Computed values

HSE06 predicts that Nb3KRb2O9 (space group #156) (under 6 GPa pressure) has a calculated minimum direct band gap of 3.959 eV and a median energy of optical excitations of 9.362 eV.
PBEsol0 predicts that La4Mg4N4SO3 (space group #8) (biaxially strained by +4.5% in the (001) plane, cell otherwise fixed) has a calculated minimum direct band gap of 2.646 eV.
PBEsol gives Ti4Ba3SrO12 (space group #38) (same cell size and shape as SrPb3Ti4O12) a calculated minimum direct band gap of 1.861 eV.
optB88-vdW predicts that Ga4C2SSe (space group #82) (same cell size and shape as Al4C2SSe) has a calculated minimum direct band gap of 1.465 eV.
evGW0@r2SCAN predicts that C14H14Br2N2OZn (space group #2) has a calculated minimum direct band gap of 4.315 eV.
r2SCAN gives Cd3Sn2SSe4 (space group R3m) a calculated minimum direct band gap of 0.845 eV.
rVV10 gives GaInSSe (space group #160) (-0.8% (0001) biaxial strain) a calculated minimum direct band gap of 0.265 eV.
PBE0 gives AlLiSiGeO6 (space group #3) (biaxially strained by +1% in the (010) plane, cell otherwise fixed) a calculated minimum direct band gap of 7.095 eV.
TASK predicts that Ag2KSbCl6 (space group #146) has a calculated minimum direct band gap of 4.032 eV.
TPSSh predicts that CuCNS (space group P63mc) has a calculated minimum direct band gap of 3.390 eV and a median energy of optical excitations of 6.387 eV. Experiment gives CuCNS (rhombohedral beta-CuCNS, R3m) a smallest direct gap of 3.84 eV (film, UV-vis absorption).
B3PW91 predicts that dolomite-type MgCdC2O6 (space group R-3) has a calculated minimum direct band gap of 6.698 eV.
PBEsol gives TaRbP2O8 (space group #12) (uniaxially strained by +0.5% along [001]) a calculated minimum direct band gap of 3.522 eV.
LDA gives Sb2Sc2Se3Te3 (space group #160) (-1.5% (0001) biaxial strain) a calculated minimum direct band gap of 0.564 eV.
SOGGA11-X gives CS2 (space group Pa-3) (-1.6% biaxial strain in the (001) plane) a calculated minimum direct band gap of 6.078 eV.
HSE06 gives MgO (space group Pm-3m) (at 12 GPa) a calculated minimum direct band gap of 6.147 eV and a m_h* (harmonic average over directions) of 1.019 m_0. When MgO (Fm-3m) at ambient pressure is measured, the band gap is 7.7 eV (direct, optical).
AM05 gives Ga2S2Te (space group #109) (-3% (110) biaxial strain) a calculated minimum direct band gap of 2.011 eV.
TASK predicts that AlInLi2SSe3 (space group #1) has a calculated minimum direct band gap of 3.827 eV.
rMGGAC gives Al5InPAs5 (space group #156) a calculated minimum direct band gap of 2.152 eV.
BEEF-vdW gives Ta2N2SO (space group #2) a calculated minimum direct band gap of 0.742 eV.
HSE06 gives AuRbTeSe2 (space group #15) (same cell size and shape as CsAuTeSe2) a calculated minimum direct band gap of 1.632 eV.
PBEsol+U predicts that a sheet of ThNI has a calculated minimum direct band gap of 2.644 eV.
HSE06 gives GaAl6P4As3 (space group #160) (biaxially strained by +1.6% in the (0001) plane, cell otherwise fixed) a calculated minimum direct band gap of 2.452 eV, an elastic strain energy of 6.807 meV/atom and a half-trace of the in-plane stress tensor (compression negative) of 3.157 GPa.
RS-DDH gives C8H6N2O2Se4 (space group #2) a calculated minimum direct band gap of 1.573 eV.
HSE06 gives AgRaSF (space group #129) (uniaxial [001] strain of +3%, laterally clamped) a calculated minimum direct band gap of 2.180 eV, a m_h* (harmonic average over directions) of 0.823 m_0, an elastic strain energy of 3.865 meV/atom and a σ (uniaxial, tension positive) of 1.955 GPa.
GW (G₀W₀@r2SCAN) predicts that PtCdSr3O6 (space group #15) (same cell size and shape as Sr3CuPtO6) has a calculated minimum direct band gap of 4.037 eV.
B3PW91 gives ZrHf4S10 (space group #12) (+3% [010]/[001] shear strain) a calculated minimum direct band gap of 2.176 eV.
mBJ gives Co5V4Sb5 (space group #82) (biaxially strained by +2% in the (100) plane, cell otherwise fixed) a calculated minimum direct band gap of 1.060 eV.
HSE06 predicts that Bi2Sr2O2Se3 (space group #12) (under 4 GPa pressure) has a calculated minimum direct band gap of 1.713 eV.
mBJ gives Ba2LaTaO6 (space group C2/m) (+0.5% uniaxial strain along [100]) a calculated minimum direct band gap of 4.968 eV.
HSE06 predicts that CdHg3Zn4Se8 (space group P3m1) (+1.6% biaxial strain in the (10-10) plane) has a calculated minimum direct band gap of 0.574 eV, an elastic strain energy of 3.723 meV/atom and a half-trace of the in-plane stress tensor (compression negative) of 1.418 GPa.
HSE06 gives Ga8P7Sb (space group #121) (-1.6% (001) biaxial strain) a calculated minimum direct band gap of 1.947 eV.
PBEsol predicts that Sc2S2Se (space group Immm) has a calculated minimum direct band gap of 1.502 eV.